Computed values

We ran r²SCAN on orthorhombic Ag₇Al₃ (Amm2) and found that its average volume per atom is 16.5 A^3/atom.
We ran HSE06 on MgZnO2 (P3m1) and found that its average volume per atom is 11.9 A^3/atom.
When orthorhombic Sr₄GaSn₃ (Pmm2) is calculated with r2SCAN+rVV10, the average volume per atom is 33.5 A^3/atom.
We ran r²SCAN on half-Heusler HoPtSb and found that its average volume per atom is 23.4 A^3/atom.
When orthorhombic AuSnTe (Pca2₁) is calculated with optB86b-vdW, the average volume per atom is 26.2 A^3/atom.
When orthorhombic SZO (Pnma) is calculated with r2SCAN+rVV10, the average volume per atom is 13.8 A^3/atom. In the lab, it shows a volume of 13.79 Å³/atom (diffraction).
When hexagonal YAgPb (P-62m) is calculated with r²SCAN, the average volume per atom is 24.6 A^3/atom.
When NdCuO2 (R-3m) is calculated with r²SCAN, the average volume per atom is 17.2 A^3/atom. When it is measured, the volume is 16.99 Å³/atom (diffraction).